Simulation summary

hybrid DFT (HSE06) gives beta-NaFeO2-type GaLiSe₂ a heat of formation of -1.04 eV atom⁻¹.
When SnPtMn (F-43m) is measured, a = 6.25 Å (cubic half-Heusler, 300 K, powder XRD). HSE06+D3 gives half-Heusler SnPtMn (remark: D3 may have made this false) a unit-cell parameter a of 6.172 Å.
In the lab, GaCr3 (Pm-3n) shows a volume of 12.58 Å³/atom (diffraction). revPBE predicts that A15 GaCr₃ has an average volume per atom of 12.3 Å³/atom.
As measured, Li3N (P6/mmm) has a formation enthalpy of -165 kJ/mol, or -0.427 eV/atom (298 K, Kubaschewski thermochemical tables). DFT (PBEsol) gives α-Li₃N a heat of formation of -0.41 eV atom⁻¹.
As measured, K2O2 (Cmce) has a volume of 19.10 Å³/atom (diffraction). MS2 predicts that K₂O₂ [Cmce, orthorhombic] has an average volume per atom of 18.9 Å³/atom.
Measurements on Ag2KPS4 (I-42m) find an optical gap of 2.92 eV (at an unstated temperature, from a Tauc plot). PBE0 gives Ag₂KPS₄ [I4̄2m, tetragonal] a calculated energy gap of 3.07 eV.
HSE06+D3 predicts that otavite (CdCO3) [R-3c] has a c33 of 108 GPa, a c44 of 37.5 GPa and a c66 of 48.7 GPa.
When SnMn3 (P63/mmc) is measured, the volume is 15.77 Å³/atom (diffraction). BLYP gives SnMn₃ [P6₃/mmc, hexagonal] an average volume per atom of 15.4 Å³/atom.
DFT-LDA predicts that Na2Ti2As2O [I4/mmm] has an average volume per atom of 16.9 Å³/atom.
In the lab, MgS (Fm-3m) shows a formation enthalpy of -346 kJ/mol, or -1.793 eV/atom (298.15 K). rVV10 gives zinc-blende MgS a heat of formation of -1.53 eV atom⁻¹.
r²SCAN+D4 gives LaCsP₄O₁₂ [P2₁, monoclinic] a unit-cell parameter a of 7.235 Å, a b-axis length of 9.298 Å, a cell length c of 8.837 Å and a lattice parameter β of 99.32 °.
Experiment gives Pd2MnSn (Fm-3m) a = 6.383 Å (diffraction). vdW-DF3-opt2 gives Pd2MnSn [Fm-3m] a unit-cell parameter a of 6.367 Å.
DFT (PBEsol) gives bertrandite (Be₄Si₂O₉H₂) a calculated energy gap of 5.80 eV.
As measured, InNbO4 (P2/c) has a bulk modulus of 179 GPa (wolframite). vdW-DF2 gives InNbO4 [P2/c] a compression modulus of 148 GPa.
revPBE+D3 predicts that cubic CsSnCl3 [Pm-3m] has a heat of formation of -1.60 eV atom⁻¹.
Measurements on ZnSb2O6 (P42/mnm) find a = 4.66, c = 9.24 Å (tetragonal). r²SCAN0 gives ZnSb₂O₆ [P4₂/mnm, tetragonal] a unit-cell parameter a of 4.644 Å and a cell length c of 9.205 Å.
B3LYP predicts that ICl [P2₁/c, monoclinic] (remark: it relaxed far from the starting structure) has a calculated Eg (direct) of 3.49 eV.
When Mg2Cu (Fddd) is measured, a = 9.07 Å (oF48, on the paper's own axes). DFT-LDA predicts that Mg2Cu [Fddd] has a unit-cell parameter a of 5.141 Å, a b-axis length of 8.797 Å and a cell length c of 17.876 Å.
DFT (PBEsol) predicts that HgGdCsSe₃ [Cmcm, orthorhombic] has a heat of formation of -1.27 eV atom⁻¹.
Experiment gives NaBr (Fm-3m) a C44 of 10.7 GPa (4.2 K). SCAN predicts that rock-salt NaBr [Fm-3m] has a c33 of 49.1 GPa, a c44 of 12.2 GPa and a c66 of 12.2 GPa.
Experimentally, Rh (Fm-3m) has a = 3.796 Å (fcc, 293 K). LAK predicts that Rh has a unit-cell parameter a of 3.870 Å.
In experiments on FeTbO3 (Pnma), a = 5.33, b = 5.6, c = 7.65 Å (orthorhombic perovskite, single crystal, 300 K, Pbnm setting, x-ray diffraction, on the paper's own axes). hybrid DFT (HSE06) gives FeTbO₃ [Pnma, orthorhombic] a unit-cell parameter a of 5.594 Å, a b-axis length of 7.624 Å and a cell length c of 5.292 Å.
r²SCAN+D4 gives Ru₃Ba₄O₁₀ [Cmce, orthorhombic] an average volume per atom of 14.7 Å³/atom.
As measured, Al3Y (P63/mmc) has a = 6.276, c = 4.582 Å. B3LYP gives D019 Al₃Y a unit-cell parameter a of 6.343 Å and a cell length c of 4.650 Å.